Simulation summary

At the PBEsol level, ordered Si2.5Ge0.5N4 (space group Cc) (+2% (001) biaxial strain) shows a volume per atom of 11.1 Å³ per atom. At the MACE-MPA-0 (machine-learned potential) level, intermetallic Nb2Mo3 (space group C2/m) (uniaxially strained by -1% along [100]) shows a volume per atom of 16.5 Å³ per atom. At the PBE0 level, Mo2SeTe3 (space group P3m1) (-0.8% uniaxial strain along [0001]) (remark: doubtful: the step to a band edge, which was taken from another method's bands, may not hold here) shows a calculated minimum direct band gap of 1.921 eV. At the PBE level, ordered Sc0.8Al0.2N (space group R-3m) ((0001)-plane biaxial strain: -3.6%, cell clamped out of plane) (remark: doubtful: the gap is so narrow that the bands may be crossed or inverted) shows a calculated minimum direct band gap of 1.074 eV. According to GW (G₀W₀@PBE), Cd2ZnTe3 (cadmium zinc telluride) (space group P3m1) has a calculated energy band gap of 1.15 eV. At the PBE+U level, Sr3MnPtO6 (strontium manganese platinum oxide) (space group R-3c) shows a magnetic moment of 0.00 μB/atom. At the r2SCAN level, SnS2 (tin sulfide) (space group I-42d) (+2.4% (001) biaxial strain) shows a lowest zone-centre optic mode frequency (negative when imaginary) of 75.50 cm^-1 and a ⟨ε∞⟩ of 4.922. When unstrained SnS2 (P-3m1) is measured, the electronic permittivity is 7.6 (in the basal plane). According to LAK, LiCuPbN2 (lithium copper lead nitride) (space group P-4m2) (at p = 4 GPa) (remark: doubtful) has a density of states within about 0.2 eV of the Fermi energy of 0.097 states/eV per atom. At the PBEsol level, ordered In0.5Ga0.5P0.5Sb0.5 (space group Pmm2) (-1.6% (010) biaxial strain) shows a lattice parameter a of 4.119 Å, a length of lattice vector b of 4.300 Å, a unit-cell parameter c of 5.933 Å, a density of 5.330 g/cm3, a mean distance to the closest neighbouring atom of 2.499 Å and a min. Sb–1NN distance of 2.609 Å. According to LDA, AlAuSeTe (space group P4/nmm) (-1% (001) biaxial strain) has a density of states within about 0.2 eV of the Fermi energy of 0.231 states/eV per atom. At the PBEsol level, ordered YIn0.5Ga0.5O3 (space group R3) (sheared by +4.5% between the [1-100] and [0001] axes) shows a mean distance to the closest neighbouring atom of 2.071 Å, a min. Y–1NN distance of 2.157 Å and a maximum first-shell bond length around yttrium of 2.397 Å. According to r2SCAN, intermetallic FeCo7 (space group Pmm2) has a magnetic moment of 1.87 μB/atom.